Simulation summary

1. Ge$_2$Si (P$\bar{1}$), Sb$_{Ge}$ center (site 3 of 4), substitution level 1/16: DFT (PBE) lattice constant a 4.065 Å, lattice constant b 7.001 Å, lattice constant c 10.65 Å, mean distance from the doped site to its 4 nearest neighbours 2.651 Å, change in volume per atom 3.245 %
2. m-HfO$_2$, P$_{O}$ center (3-fold site), substitution level 1/16: DFT (PBE) lattice constant a 5.228 Å, lattice constant b 5.345 Å, lattice constant c 5.261 Å, mean distance from the doped site to its 3 nearest neighbours 2.530 Å, change in volume per atom 2.175 %
3. 2H-SiC (P63mc): DFT (PBE) lattice constant a 3.092 Å, lattice constant c 5.074 Å [experiment: a = 3.08, c = 5.05 Å (2H (wurtzite))]
4. zinc blende CdS, In$_{Cd}$ center, substitution level 1/16: DFT (PBEsol) lattice constant a 5.854 Å, mean distance from the doped site to its 4 nearest neighbours 2.515 Å, change in volume per atom 1.103 %
5. Ti$_2$GeNiSi$_2$ (C2): DFT (PBEsol) lattice constant a 4.793 Å, lattice constant b 8.039 Å, lattice constant c 5.049 Å, density 5.628 g/cm³, mean distance to the nearest neighbour 2.554 Å, mean distance from Si to its 10 nearest neighbours 2.663 Å
6. ordered WSe$_{1.25}$Te$_{0.75}$ (P3m1), Ga$_{W}$ center (site 2 of 4), substitution level 1/12: PBE+D3(BJ) lattice constant a 3.375 Å, lattice constant c 26.34 Å, mean distance from the doped site to its 6 nearest neighbours 2.740 Å, change in volume per atom 0.992 %
7. LaPt$_5$ (P6/mmm), Sr$_{La}$ center, substitution level 1/6: DFT (PBEsol) lattice constant a 5.378 Å, lattice constant c 4.365 Å, mean distance from the doped site to its 18 nearest neighbours 3.353 Å, change in volume per atom 0.026 %
8. In2AlAs3 (I-4m2), Ga substituting for Al, 1 in 5: DFT (PBE) lattice constant a 4.254 Å, lattice constant c 18.12 Å, mean distance from the doped site to its 4 nearest neighbours 2.534 Å, change in volume per atom 0.198 %
9. SnGe$_2$SiO$_8$ (C2), Al$_{Ge}$ center, substitution level 1/4: DFT (PBEsol) lattice constant a 7.128 Å, lattice constant b 7.135 Å, lattice constant c 7.374 Å, mean distance from the doped site to its 4 nearest neighbours 1.751 Å, change in volume per atom 2.346 %
10. Heusler LiAg$_2$In: DFT (PBEsol) lattice constant a 6.477 Å [experiment: a = 6.57 Å (diffraction)]
11. Si$_2$C$_3$ (C2/m): DFT (PBEsol) lattice constant a 15.55 Å, lattice constant b 3.001 Å, lattice constant c 4.396 Å, density 3.110 g/cm³, mean distance to the nearest neighbour 1.721 Å, β of the conventional cell 106.4 °
12. B2 LaZn: r2SCAN meta-GGA lattice constant a 3.753 Å [experiment: a = 3.76 Å (diffraction)]